DFT results

Formula; Symmetry; Case; Theory; Remark; Result; lab value
β-Si3N4; -; (0001) slab, t_film = 5.8 Å; PBE+D3; -; ionization potential 6.0 eV; -
Na2LiN3O6; #44; (010) slab, t_film = 5.1 Å; revPBE; doubtful: it includes the strain energy of another functional's geometry; γ_surf 0.2 J/m²; -
wurtzite ZnO; P63mc; (10-10) surface, 11.2 Å film; LDA; -; electron affinity χ 5.3 eV; electron affinity 4.6 eV ((10-10) face)
GeSiO4; #65; (100) slab, t_film = 15.3 Å; MACE-MPA-0 (machine-learned potential); -; γ_surf 1.1 J/m²; -
PdAu; #166; (11-20) slab, t_film = 4.2 Å; GGA-PBEsol; -; electronic density of states near the Fermi level (within about 0.2 eV) 1.140 states/eV per atom; -
YAl2Si2; #164; (11-20) slab, t_film = 4.2 Å; r²SCAN+SOC; doubtful; density of states at the Fermi level 0.372 states/eV per atom; -
Al3GaSbAs3; R3m; -; optB88-vdW; doubtful: it includes the strain energy of another functional's geometry; E_mix (ref. Al4SbAs3 and Ga4SbAs3, both P-43m) 2.569 meV per atom; -
WTiO4; Cmmm; (100) surface, 6.7 Å film; GGA-PBE; -; electron work function 4.6 eV; -
BiSbSeTe2; #160; free-standing 2D crystal, 2-layer stack; PBE+D3(BJ); doubtful; electron affinity χ 4.2 eV; -
Ti2SiGe; #187; (010) slab, t_film = 7.0 Å; GGA-PBEsol; -; γ_surf 1.7 J/m²; -
InAlO3; P63/mmc; neutral Al vacancy, 30-atom cell, from the pure elements; SevenNet-0+D3(BJ) (machine-learned potential); -; formation energy 11.5 eV; -
Cs4HfZrI12; #166; neutral cesium monovacancy (site 1 of 2), 36-atom simulation cell, with respect to the elemental phases; GGA-PBE; doubtful: it includes the strain energy of another functional's geometry; formation energy 3.9 eV; -
In; #229; (111) slab, t_film = 20.4 Å; r²SCAN; doubtful; electronic density of states near the Fermi level (within about 0.2 eV) 0.353 states/eV per atom; -
CrNiTe2; P-3m1; (11-20) surface, 8.0 Å film; GGA-PBE; -; electron work function 4.6 eV; -
Sc4InN5; #139; (110) slab, t_film = 9.0 Å; WC; doubtful: it includes the strain energy of another functional's geometry; γ_surf 1.3 J/m²; -
FeCoB2; #38; (010) slab, t_film = 4.3 Å; GGA-PBE; -; γ_surf 3.2 J/m²; -
scheelite-type CaZnF4; -; (001) slab, t_film = 11.2 Å; GGA-PBE; -; γ_surf 0.4 J/m²; -
SnSiO4; #20; neutral interstitial copper, 24-atom supercell; r²SCAN; -; largest host-atom relaxation distance 0.197 angstrom; -
Cd2Zn3S5; #8; neutral interstitial zinc, 30-atom simulation cell, with respect to the elemental phases; GGA-PBE; doubtful: it includes the strain energy of another functional's geometry; formation energy 2.9 eV; -
HfTiTe4; -; neutral tellurium monovacancy (next to 2 Hf and 1 Ti) in a sheet, 36-atom supercell; rev-vdW-DF2; -; electron work function 4.8 eV; -
Co3Cu2; #71; (001) slab, t_film = 6.1 Å; LDA; -; "⟨dNN⟩ 2.326 angstrom; slab thickness between the outermost nuclei 4.583 angstrom; shortest interatomic distance 2.292 angstrom"; -
InN; #216; (110) slab, t_film = 7.1 Å; GGA-PBEsol; -; calculated band-gap energy 0.6 eV; bulk InN (zincblende, F-43m): band gap 0.61 eV (direct)
InGaZnO4; R3m; neutral Li interstitial, 28-atom cell, from the pure elements; GGA-PBEsol; -; formation energy -0.1 eV; -
NbMoS4; #187; neutral sulfur monovacancy (next to 3 Nb), 24-atom simulation cell, with respect to the elemental phases; PET-MAD-S 1.6 (machine-learned potential); doubtful: it includes the strain energy of another functional's geometry; formation energy 2.8 eV; -